First-principles data

| crystal | space group | theory | result | lab value |
|---|---|---|---|---|
| CaBi2 | Cmcm | vdW-DF3-opt2 | v_L 2.87 km/s; shear sound velocity 1.55 km/s; Debye temperature θ_D 163 K | Debye temperature 157 K (orthorhombic ZrSi2 type, single crystal, calorimetric, low-temperature specific heat in 500 Oe) |
| cubic GaSb | - | r2SCAN+D3 | C33 89.0 GPa; C44 44.8 GPa; C66 44.8 GPa | C44 43.24 GPa (single crystal, 293 K, ultrasonic) |